DFT results

B2NSb in I-42d by r2SCAN => calculated lowest direct band-gap energy E_dir 2.033 eV
AgInS2 in P-4m2 by PBEsol (remark: doubtful: the gap is so narrow that the bands may be crossed or inverted) => calculated lowest direct band-gap energy E_dir 0.125 eV [experimental value: AgInS2 (I-42d): band gap = 1.87 eV (300 K)]
F6 P1 Tl1 in R3̄m by DD-r2SCANH => calculated lowest direct band-gap energy E_dir 9.818 eV
AlGa₃Se₆ (aluminum gallium selenide) in P1, at the lattice parameters of AlGa₃S₆ by PBEsol => calculated lowest direct band-gap energy E_dir 1.006 eV
wurtzite GaAs in P6₃mc, under biaxial strain of -1.5% in the (112̄0) plane by HSE06 => calculated lowest direct band-gap energy E_dir 1.334 eV [experimental value: unstrained GaAs (cubic, F-43m): band gap = 1.4 eV (298 K)]
Cs₂SnH₆ (cesium tin hydride) in P3̄m1 by LDA => calculated lowest direct band-gap energy E_dir 1.310 eV
Bi1 F4 Fr2 H2 Na1 in I4/mmm by r2SCANh => calculated lowest direct band-gap energy E_dir 3.388 eV
MgZn₃S₄ (magnesium zinc sulfide) in Amm2 by DD-r2SCANH => calculated lowest direct band-gap energy E_dir 4.208 eV [experimental value: Zn0.75Mg0.25S (alloy, P63mc): band gap = 3.95 eV (film, 300 K, optical transmission)]
NaPSe3 in C2/m by SCAN => calculated lowest direct band-gap energy E_dir 1.844 eV
In2C3N6 in C2/m, +3% uniaxial strain along [100] by PBEsol => calculated lowest direct band-gap energy E_dir 1.410 eV
Ag₂O₃ (silver oxide) in Fdd2, +3% axial strain along [001] at fixed cross-section by PBEsol => calculated lowest direct band-gap energy E_dir 0.664 eV
BeO (beryllium oxide) in P4₂/mnm, under biaxial strain of +2% in the (110) plane by r2SCAN+rVV10 => calculated lowest direct band-gap energy E_dir 7.692 eV [experimental value: unstrained BeO (wurtzite, P63mc): band gap = 10.6 eV]
RbAg₂RhF₆ (rubidium silver rhodium fluoride) in R3̄ by PBEsol => calculated lowest direct band-gap energy E_dir 1.536 eV
SrAl₂P₂ (strontium aluminum phosphide) in R3̄m by OFR2 => calculated lowest direct band-gap energy E_dir 1.543 eV
InAl₄Sb₅ (indium aluminum antimonide) in Imm2, under biaxial strain of +1.5% in the (001) plane by r2SCAN => calculated lowest direct band-gap energy E_dir 1.405 eV
Ba1 Cu2 F2 S2 Sr1 in P4mm, +1.2% [110]/[001] shear strain by DD-r2SCANH => calculated lowest direct band-gap energy E_dir 3.485 eV
Cd1 S1 Se1 Zn1 in Cm by HSE06 => calculated lowest direct band-gap energy E_dir 2.142 eV [experimental value: Cd0.5Zn0.5S0.5Se0.5 (wurtzite, P63mc): band gap = 2.45 eV (film, 300 K, optical transmission)]
AgBC4N4 in P-43m, +2.25% uniaxial strain along [111], other dimensions held by PBEsol => calculated lowest direct band-gap energy E_dir 4.302 eV
beta-ZrMo₂O₈, -2.4% axial strain along [010] at fixed cross-section by HSE06 => calculated lowest direct band-gap energy E_dir 4.460 eV
AlNbO4 in F-43m by GW (G0W0 from HSE06) => calculated lowest direct band-gap energy E_dir 7.871 eV
vacancy-ordered double perovskite Cs2ZrBr6 in Fm-3m, on the lattice of Rb2ZrBr6 by r2SCANh => calculated lowest direct band-gap energy E_dir 3.820 eV [experimental value: Cs2ZrBr6 (Fm-3m): optical gap = 3.76 eV (nanostructure, UV-visible absorption onset)]
CaCd₂ZnTe₄ (calcium cadmium zinc telluride) in R3m by BEEF-vdW => calculated lowest direct band-gap energy E_dir 0.850 eV
B1 Ga3 N2 P2 in P4̄m2 by AM05 => calculated lowest direct band-gap energy E_dir 0.263 eV
Cl1 H1 In1 in Immm by r2SCAN (remark: doubtful: it relaxed to a cell whose proportions differ from the given one's by over 8%) => calculated lowest direct band-gap energy E_dir 3.124 eV